| formula | space group | system | functional | remark | net spin moment [μ_B/atom] | measured |
|---|---|---|---|---|---|---|
| Mn2VPO7 | Cm | - | PBE+U | - | 0.91 | - |
| cubic antiperovskite Mn3ZnC | - | - | PBE | - | 1.40 | saturation moment per atom = 0.942 μB (cubic perovskite, ferromagnetic cubic phase, extrapolated from 231 K) |
| KLaRu2O6 | I-42m, No. 121 | +1.5% (001) biaxial strain | LDA | - | 0.20 | - |
| SrPbCrNbO6 | F-43m, No. 216 | -2.25% (001) biaxial strain | PBE | - | 0.30 | - |
| Fe3CoPt4Ni4 | Pmm2, No. 25 | - | WC | - | 1.25 | - |
| VCuCl2F | C2/m | at 1.5 GPa | optB88-vdW+U | - | 0.00 | - |
| ErSi2 | P6/mmm, No. 191 | -1% [0001] uniaxial strain | PBEsol | - | 0.77 | - |
| NbWCo6 | P-6m2, No. 187 | spin-polarized, FM | PBEsol | doubtful: the smearing may have much effect on the result | 0.00 | - |
| Cr4B6O15 | P1, No. 1 | - | r²SCAN | - | 0.00 | - |
| VTe2 | - | sheet, +2.25% uniaxial strain in its plane, at right angles to a shortest lattice vector, other dimensions held | PBE | - | 0.34 | - |
| fluorite PrO2 | - | pressurized to 4 GPa | PBEsol+U | - | 0.33 | - |
| layered perovskite Sr2VO4 | - | - | revPBE | - | 0.12 | - |
| TiCrCo4 | F-43m, No. 216 | - | PW91 | - | 1.34 | - |
| RuNiCo | P3m1, No. 156 | - | PBEsol | doubtful | 0.00 | - |
| CrVTe4 | P2/m, No. 10 | - | LDA (VWN) | - | 0.58 | - |
| Fe2Co3Ni3 | Pmmm, No. 47 | - | PBEsol | - | 1.50 | - |
| MoCoSi | F-43m, No. 216 | - | PBE | - | 0.06 | - |
| CdNi2O4 | Fd-3m | spins ferromagnetic | PBE+U | - | 0.29 | - |
| ordered VS1.5Se0.5 | - | 2D sheet | r²SCAN | - | 0.33 | - |
| alpha′-CoFe | - | - | PBE | - | 2.26 | saturation moment per atom = 2.42 μB (ordered alloy) |
| Gd2CuO4 | I4/mmm, No. 139 | +3% (001) biaxial strain | PBE | - | 1.99 | - |
| Lu2Fe2CoSi5 | Ibam | - | PBE | - | 0.00 | - |
| Ba3TaTi2O9 | P4/mmm, No. 123 | -4.5% [100] uniaxial strain | r²SCAN | - | 0.05 | - |
| VSiC2 | P3m1, No. 156 | opposite spins on successive (0001) layers | PBE | - | 0.00 | - |
| PdFe | Pm-3m, No. 221 | in the CoFe lattice | PBE | - | 1.64 | unstrained PdFe (alloy, Fm-3m): saturation moment per atom = 1.685 μB (magnetic induction) |
| Ba2MnSnO6 | P-3m1, No. 164 | -1% [0001] uniaxial strain | PBE | - | 0.30 | - |
| cubic RbNiF3 | - | - | RPBE | - | 0.00 | RbNiF3 (6H hexagonal perovskite, P63/mmc): saturation moment per atom = 0.152 μB (4.2 K) |
| antiperovskite Mn3GaC | Pm-3m | - | PBE | - | 0.81 | saturation moment per atom = 0.852 μB (cubic perovskite, ferromagnetic cubic phase) |
| 3R-AgNiO2 | R-3m | - | WC | - | 0.21 | - |
| GdPd3 | Pm-3m, No. 221 | -0.8% (110) biaxial strain | r²SCAN | - | 1.81 | unstrained GdPd3 (cubic AuCu3 type, Pm-3m): saturation moment per atom = 1.75 μB (1.8 K, isothermal magnetisation) |
| CaTi2Mn2O9 | Pmmn | - | r²SCAN | - | 0.43 | - |
| Cu3FeNi2O6 | C2/m, No. 12 | - | PBE+U | - | 0.58 | - |